DFT results

Formula & Symmetry & Case & Theory & Remark & Result & measured \\
\hline
ordered Ga0.5Al0.5P & P3m1 & - & PET-MAD-S 1.6 (machine-learned potential) & - & bulk modulus 81 GPa & - \\
V6ReO12 & R-3 & - & PBE+U & - & lattice constant a 9.119 Å; lattice constant c 8.458 Å & - \\
HfZrPt6B & P4mm & - & PBE & - & density 16.92 g/cm³; mean distance to the nearest neighbour 2.494 Å; lattice constant a 3.936 Å; lattice constant c 9.190 Å; mean distance from the Pt site to its first shell of neighbours 2.738 Å & - \\
rock-salt gallium(III) nitride & Fm-3m & at p = 10 GPa & LDA & - & volume 8.8 Å³ per atom & GaN (P63mc) at ambient pressure: volume 11.52 Å³/atom (diffraction) \\
B2NP & R3m & - & GFN1-xTB (tight binding) & - & hole mass (harmonic mean over directions) 0.321 m_e; shear modulus (Hill average) 170.8 GPa; Young's modulus (Hill average) 404.6 GPa; elastic constant C11 412.4 GPa; elastic constant C12 83.84 GPa & - \\
Cs2NaAlCl6 & Fm-3m & - & PBEsol & - & Poisson's ratio (Hill average) 0.255; longitudinal speed of sound in a polycrystal 3.581 km/s; transverse speed of sound in a polycrystal 2.052 km/s; elastic Debye temperature 227.6 K & - \\
spinel CdAl2O4 & Fd-3m & +0.8% uniaxial strain along [001] & LDA & - & mean electron effective mass 0.31 electron masses & - \\
LiZnP & F-43m & on the lattice of LiZnAs & MACE-MPA-0 (machine-learned potential) & - & lowest optical phonon at the zone centre (negative if imaginary) 174.5 cm⁻¹ & - \\
TiMo & Cmmm & - & r²SCAN & - & formation energy -0.07 eV per atom & - \\
zinc-blende Si0.5Ge0.5 & - & ε_biax = +1.6% in the (001) plane & GFN1-xTB (tight binding) & - & volume 23.5 Å³ per atom & - \\
NbTaC2 & P4/mmm & - & PBEsol & without LO-TO splitting & highest zone-center phonon frequency 626 cm⁻¹ & - \\
ordered SnS0.5Se1.5 & P3m1 & - & PBE+D3(BJ) & - & density 5.652 g/cm³; mean distance to the nearest neighbour 2.686 Å; lattice constant a 3.797 Å; lattice constant c 11.91 Å; mean distance from the Sn site to its 6 nearest neighbours 2.694 Å & - \\
BaSrSnTiO6 & Pmmm & ε_[001] = +1.5%, uniaxial & SevenNet-0 (machine-learned potential) & - & volume 13.6 Å³ per atom & - \\
Cd2SSe & R3m & R3m order with 50% unlike pairs & PBE & - & theoretical band gap 0.62 eV & - \\
LiMnGe2O6 & C222 & - & PBE+U & - & formation energy -2.07 eV per atom & - \\
WVSe2Te2 & P-6m2 & - & LDA & - & density of states within about 0.2 eV of the Fermi level 0.523 states/eV per atom; spin polarisation near the Fermi level -8.12 %; largest spin moment on one atom 0.547 μB & - \\
Al2NP & R3m & - & LDA & - & volume 14.6 Å³ per atom & - \\
LiBPbO4 & I-4 & - & SevenNet-l3i5+D3(BJ) (machine-learned potential) & - & lowest optical phonon at the zone centre (negative if imaginary) 157.9 cm⁻¹ & - \\
NaBiO2 & P4mm & - & vdW-DF-cx & - & mean electron effective mass 0.35 electron masses & - \\
CoAg2 & P-3m1 & - & PBE+D2 & not the ground state & density of states within about 0.2 eV of the Fermi level 0.891 states/eV per atom; mean Fermi velocity 3.771 10⁵ m/s; spin polarisation near the Fermi level -68.91 %; largest spin moment on one atom 1.834 μB & - \\
WNBr & - & sheet & PBE & - & theoretical band gap 0.00 eV & - \\
TaNbCN & P4/mmm & +1.5% uniaxial strain along [001] & SCAN & - & volume 11.1 Å³ per atom & - \\
rock-salt scandium bismuthide & Fm-3m & - & PET-OMat-S (machine-learned potential) & - & shear modulus (Hill average) 25.99 GPa; Young's modulus (Hill average) 67.64 GPa; elastic constant C11 123.8 GPa; elastic constant C12 23.24 GPa; elastic constant C44 16.16 GPa & - \\
ordered Ta0.5Nb0.5Bi & Cm & - & PET-OMat-S (machine-learned potential) & - & volume 23.3 Å³ per atom & - \\